KZnScSe3 in Cmcm
functional: HSE06
computed VBM–CBM gap: 2.6 eV

strontium diiodide (SrI2) in Pca21
functional: r2SCAN+rVV10
magnetization M: 0.0 μB/atom

B2 ZrPd
functional: PBE
volumetric mass density: 8.71 g/cm3
E_hull (compound itself excluded from the hull): 70 meV per atom
energy of cohesion: 5.54 eV/atom
electronic density of states at the Fermi level N(EF): 1.20 per eV per atom

Y6RuGa in P21/m
functional: r2SCAN
largest site-resolved magnetic moment: 0.06 Bohr magnetons
Js: 0.05 T
absolute spin polarisation at the Fermi level: 25 %
FM stabilisation energy against the most favourable competing order: 10 meV per magnetic atom

Cs2LaYS4 in R-3m
functional: r2SCAN
magnetization M: 0.0 μB/atom

LaIrC in P4/mmm
functional: r2SCAN+rVV10
formation energy per atom: -0.5 eV/atom

Rb2PtBr4 in P4/mmm
functional: HSE06
computed VBM–CBM gap: 2.9 eV

HgZnBe2Te4 in I-4
functional: HSE06
computed minimum vertical gap between the valence and conduction bands: 2.23 eV
computed Eg (with SOC): 1.83 eV

Tl2PdSiS4 in I4/mcm
functional: r2SCAN+rVV10
average volume per atom: 23 A^3/atom

Lu2Hf2TaAg3 in P4/mmm
functional: r2SCAN
formation energy per atom: -0.1 eV/atom

zirconium(III) chloride (ZrCl3) in P63/mcm
functional: r2SCAN+rVV10
average volume per atom: 26 A^3/atom
experiment: ZrCl3 (C2/m): volume 40.84 Å³/atom (diffraction)

MgAu2 in Cmcm
functional: r2SCAN
average volume per atom: 17 A^3/atom